monoclinic K3MoO4(OH) [No. 9]; hybrid DFT (HSE06); theoretical band gap 5.20 eV
SrBr2 [P4/n]; r2SCAN+rVV10; theoretical band gap 5.05 eV
orthorhombic Li2PbZnO4 [No. 31]; hybrid DFT (HSE06); theoretical band gap 2.36 eV
rhombohedral CaAlGeH [No. 166]; hybrid DFT (HSE06); theoretical band gap 0.58 eV
orthorhombic NaMgVO4 [No. 62]; DFT (r2SCAN); theoretical band gap 4.13 eV
orthorhombic La2Rh5B4 [No. 69]; DFT (r2SCAN); theoretical band gap 0.00 eV
orthorhombic La2CuSi2 [No. 63]; DFT-PBEsol; theoretical band gap 0.00 eV
rhombohedral LiTh2Te3 [No. 160]; r2SCAN+rVV10; theoretical band gap 0.00 eV
wurtzite GaP; hybrid DFT (HSE06); theoretical band gap 2.20 eV; vs measured: GaP (P63mc): band gap = 2.19 eV (nanostructure, film, 10 K, photoluminescence excitation)
LaNi2Si2 [P4/nmm]; r2SCAN+rVV10; theoretical band gap 0.00 eV
hexagonal NaLuO2 [No. 186]; hybrid DFT (HSE06); theoretical band gap 5.45 eV
orthorhombic Cs2YbI4 [No. 64], no spin; r2SCAN+rVV10; theoretical band gap 1.01 eV
orthorhombic BaRhPb [No. 62]; DFT-PBE; theoretical band gap 0.00 eV
monoclinic ordered Ga0.9375Al0.0625O2H [No. 3]; hybrid DFT (HSE06); theoretical band gap 5.30 eV
rhombohedral CaUO4 [No. 166]; hybrid DFT (HSE06); theoretical band gap 3.83 eV
Ta4NbC5 [I4/m]; DFT (r2SCAN); theoretical band gap 0.00 eV